Calculations on orthorhombic Cs₃RbSe₂ (cesium rubidium selenide) [Ibam, no. 72] with r2SCAN meta-GGA (remark: doubtful) yield a hole effective mass mh* harmonically averaged over directions of 2.641 m0.
With WC, we obtain for InGa4AlP6 [Pmm2] (remark: doubtful: it includes the strain energy of another functional's geometry) a formation energy of -0.39 eV per atom.
Calculations on cubic NaBa₂O₆I [Fm3̄m, no. 225] with HSE06 hybrid DFT yield a me* of 0.48 m0.
Calculations on monoclinic La₃Al₁₅Hf₅O₃₇ (lanthanum aluminum hafnium oxide) [Cc, no. 9] with SCAN+rVV10 (remark: doubtful: it includes the strain energy of another functional's geometry) yield a formation energy of -3.49 eV per atom.
With DFT (PBEsol), we obtain for tetragonal Pb₅SnSe₃S₃ [P4/mmm, no. 123] a modulus of rigidity (Hill average) of 30.37 GPa, a Young's modulus (Voigt–Reuss–Hill average) of 77.33 GPa, a C11 of 95.78 GPa, a C12 of 61.20 GPa, a C13 of 13.58 GPa and a C33 of 142.7 GPa.
With r2SCAN meta-GGA, we obtain for monoclinic CuNbO₃ (copper niobium oxide) [P2₁/c, no. 14] ((001)-plane biaxial strain: +1%) a unit-cell edge length a of 5.698 Å, a b of 5.177 Å, a c-axis lattice parameter of 7.589 Å, a calculated density of 6.093 g/cm3, an average nearest-neighbour interatomic distance of 1.929 Å and a min. O–1NN distance of 1.915 Å.
Calculations on tetragonal Al₂Co₅Ni intermetallic [I4/mmm, no. 139] (fixed Fe₂Co₅Ni cell) with DFT-LDA (remark: doubtful) yield a MAE (positive for easy axis) of 0.022 meV per atom, an E_MCA/V (easy axis positive) of 0.354 MJ/m³ and an orbital part of the moment on the most strongly magnetic element of 0.032 μB.
With DFT-LDA, we obtain for tetragonal SrAuTeF [P4/nmm, no. 129] a me* of 0.15 m0.
Calculations on SrZnF4 [I41/a] (+0.5% biaxial strain in the (100) plane) with DFT-LDA yield a calculated band gap of 5.16 eV.
Calculations on hexagonal TlGaSSe [P6₃mc, no. 186] with HSE06+D3(BJ) yield a calculated direct gap Eg,dir of 0.856 eV.
Calculations on monoclinic Y₂Cr₂C₃ (yttrium chromium carbide) [C2/m, no. 12] ((001)-plane biaxial strain: +2%) with MS-B86bl yield a density of states within about 0.2 eV of the Fermi energy of 0.669 states/eV per atom, a strain energy per atom of 8.406 meV per atom and an avg. in-plane stress (+ = tension) of 4.843 GPa.
With MS1, we obtain for tetragonal CrCo₂PdN (chromium cobalt palladium nitride) [P4/mmm, no. 123] a density of states within about 0.2 eV of the Fermi energy of 0.564 states/eV per atom, a degree of spin polarisation around EF of 8.09 % and a largest single-site spin moment (m_max) of 2.566 μB.
Calculations on SrTiV2O8 [P-3m1] with r2SCAN meta-GGA yield a cell volume per atom of 14.6 Å³ per atom.
Calculations on MgZnV2O6 [Amm2] (spins parallel) with DFT (PBEsol) yield a total magnetic moment per atom of 0.20 μ_B/atom.
Calculations on orthorhombic RbMgAuTe₂ (rubidium magnesium gold telluride) [Cmme, no. 67] with vdW-DF3-opt2 yield a me* of 0.32 m0.
Calculations on cubic ZnN (zinc nitride) [F4̄3m, no. 216] with HSE06 hybrid DFT yield a calculated band gap of 0.00 eV.
Calculations on Ta4AuC2As [P-6m2] (-1.6% biaxial strain in the (0001) plane) with r2SCAN meta-GGA yield a unit-cell edge length a of 3.208 Å, a c-axis lattice parameter of 12.83 Å, a calculated density of 14.81 g/cm3, an average nearest-neighbour interatomic distance of 2.326 Å, a min. Ta–1NN distance of 2.169 Å and a maximum distance from Ta to its first-shell neighbors of 2.208 Å.
Calculations on tetragonal MgNiN (magnesium nickel nitride) [P4/mmm, no. 123] with vdW-DF3-opt1 yield a ⟨vF⟩ of 3.344 10⁵ m/s, a modulus of rigidity (Hill average) of 73.50 GPa, a Young's modulus (Voigt–Reuss–Hill average) of 187.6 GPa, a C11 of 191.7 GPa, a C12 of 62.78 GPa and a C13 of 75.77 GPa.
Calculations on monoclinic Ag₂ZnSiSSe₃ [Cm, no. 8] ((001)-plane biaxial strain: -1.2%) with evGW0@r2SCAN yield a calculated direct gap Eg,dir of 2.002 eV.
Calculations on cubic perovskite SrMoO₃ with PET-MAD-S 1.6 (machine-learned potential) yield a bulk modulus B0 of 173 GPa.
In the lab, Li2ZnSnS4 (Pc) shows a band gap of 2.87 eV (powder, diffuse reflectance). Calculations on tetragonal Li₂ZnSnS₄ (lithium zinc tin sulfide) [P4̄2c, no. 112] with HSE06 hybrid DFT yield a calculated direct gap Eg,dir of 3.325 eV.
With r2SCAN meta-GGA, we obtain for cubic Fe₃Al intermetallic [Fm3̄m, no. 225] (uniaxial [111] strain of -1.2%) (remark: doubtful) a cell volume per atom of 12.1 Å³ per atom.
With DFT (PBEsol), we obtain for monoclinic RbNaZnS₂ (rubidium sodium zinc sulfide) [C2/c, no. 15] a cell volume per atom of 25.0 Å³ per atom.
With r2SCAN-L, we obtain for D019 MoIr₃ (uniaxial [11̄00] strain of -1.5%) a density of states within about 0.2 eV of the Fermi energy of 0.639 states/eV per atom, a strain energy per atom of 5.683 meV per atom and a stress along the uniaxial loading direction (positive for tension) of -7.833 GPa.